DFT results

* LiRuSi2O6 [R3]: DFT (PBEsol) theoretical bandgap energy 0.00 eV
* tetragonal ordered Hf0.5Zr0.5Si [P4/mmm, no. 123], +2% [100] uniaxial strain: DFT (r2SCAN) lowest optical-branch frequency at the BZ center (negative for an imaginary mode) 97.28 cm^-1
* orthorhombic C1 Fe1 N2 [Cmcm, no. 63]: hybrid DFT (HSE06) (remark: doubtful) theoretical bandgap energy 1.64 eV
* tetragonal Co2 Rh1 Ta1 [P4/mmm, no. 123], biaxial ε∥ = -3%, (100) plane: DFT (r2SCAN) density of states within about 0.2 eV of the Fermi energy 0.723 states/eV per atom, average Fermi velocity 3.319 10⁵ m/s, strain energy per atom 33.52 meV atom⁻¹, avg. in-plane stress (+ = tension) -14.38 GPa
* orthorhombic Ir1 Pt1 W2 [Pmmm, no. 47]: hybrid DFT (HSE06) theoretical bandgap energy 0.00 eV
* hexagonal Co3 Cu1 [P-6m2, no. 187]: DFT (r2SCAN) (remark: doubtful: it includes the strain energy of another functional's geometry) formation energy per atom 0.08 eV per atom
* Hf2ZrTiO8 [Pmm2]: MACE-MPA-0 (machine-learned potential) cell volume per atom 20.3 Å³ per atom
* cubic Pt3 Rh1 [Pm-3m, no. 221], biaxial ε∥ = +1.2%, (001) plane: PBEsol+DMFT theoretical bandgap energy 0.00 eV
* hexagonal Hf1 Si1 [P6_3/mmc, no. 194]: RPA@r2SCAN total energy with respect to the Pnma structure 685.1 meV atom⁻¹
* tetragonal Ag2 Cu2 Ga1 In1 Sc2 [P-4m2, no. 115]: vdW-DF3-opt1 formation energy per atom -0.33 eV per atom
* tetragonal Al1 C2 Nb1 [P4/mmm, no. 123]: MACE-MPA-0 (machine-learned potential) cell volume per atom 11.0 Å³ per atom
* cubic Ca1 F2 [Fm-3m, no. 225], +0.5% [111] uniaxial strain: mBJ hole conductivity effective mass (directional harmonic mean) 2.507 m_e
* hexagonal Al1 Sn1 [P-6m2, no. 187], using the InSn cell parameters: DFT (r2SCAN) avg. NN distance rNN 2.964 Å, mean distance d_avg of the 12 nearest atoms from the Al site 3.079 Å
* orthorhombic Bi1 Ga1 S4 [Cmmm, no. 65]: WC (remark: without LO-TO splitting) highest Γ-point phonon frequency 293 cm^-1
* rhombohedral Ga1 In1 S1 Se1 [R3m, no. 160], biaxial ε∥ = -1.6%, (0001) plane: r2SCAN0 theoretical smallest direct gap 2.829 eV
* triclinic Bi1 Sc1 Se3 [P-1, no. 2]: hybrid DFT (HSE06) theoretical bandgap energy 1.93 eV
* triclinic Au1 Br3 Cl1 Fe1 [P1, no. 1]: HSE06+D3 net magnetization 0.00 μB/atom
* tetragonal Al2 Cu1 Ga1 Ru2 [I4/mmm, no. 139]: PET-OMat-S (machine-learned potential) lowest optical-branch frequency at the BZ center (negative for an imaginary mode) 63.86 cm^-1
* tetragonal Ag1 V7 [I4/mmm, no. 139]: SCAN+rVV10 theoretical bandgap energy 0.00 eV
* rhombohedral As2 K2 Li1 Rb3 [R-3m, no. 166]: DFT (r2SCAN) formation energy per atom -0.50 eV per atom
* ilmenite-type NiTiO3, R-3 atomic arrangement with 25% mixed pairs: DFT (PBEsol) cell volume per atom 9.8 Å³ per atom; vs experimental value: NiTiO3 (R-3): volume = 10.08 Å³/atom (diffraction)
* trigonal Fe1 Ni1 Se1 [P-3m1, no. 164]: rSCAN reflectance at 589 nm 47.58 %, real part of the complex refractive index at 589 nm 2.950, extinction coefficient κ (λ = 589 nm) 2.628, real part of the complex refractive index at 193 nm 1.906, extinction coefficient κ (λ = 193 nm) 1.552
* Rh3GaC [Pm-3m]: SOGGA bulk elastic modulus 258 GPa
* GaAlP2 [P3m1], +1% biaxial strain in the (0001) plane: DFT (PBEsol) cell volume per atom 20.6 Å³ per atom